{"compound": "Heusler Co2FeSi", "system": "+2.25% equibiaxial strain in (001), other strain components zero", "method": "WC", "magnetic moment [μB per atom]": 1.34, "expt.": "unstrained Co2FeSi (Fm-3m): saturation moment per atom 1.45 μB (polycrystal, 4.2 K, SQUID magnetometry)"}
{"compound": "magnesium boron nitride", "space_group": "No. 123", "system": "initial space group P4/mmm", "method": "DFT-HSE06", "remark": "doubtful: it includes the strain energy of another functional's geometry", "formation energy [eV per atom]": -0.89}
{"compound": "Ti2TaSi2", "space_group": "P4/mbm", "method": "revTPSS", "formation energy [eV per atom]": -0.85}
{"compound": "Pt3STe3Se2", "space_group": "No. 146", "method": "optB88-vdW", "volume [Å³ per atom]": 23.5}
{"compound": "TiAlO3", "space_group": "No. 148", "system": "+1% equibiaxial strain in (0001)", "method": "AM05", "density of states within about 0.2 eV of the Fermi level [states/eV per atom]": 0.409, "spin polarisation near the Fermi level [%]": 97.75, "largest spin moment on one atom [μB]": 0.865}
{"compound": "ordered TlGaS1.5Te0.5", "space_group": "No. 156", "system": "at 2 GPa", "method": "HSE06+D3(BJ)", "volume [Å³ per atom]": 24.3}
{"compound": "YRh2Sn", "space_group": "I4/mmm", "method": "r2SCAN-L", "formation energy [eV per atom]": -0.77}
{"compound": "Hf2Ge", "space_group": "No. 140", "system": "-2% equibiaxial strain in (001)", "method": "DFT-r2SCAN", "remark": "without LO-TO splitting", "highest zone-center phonon [cm⁻¹]": 255}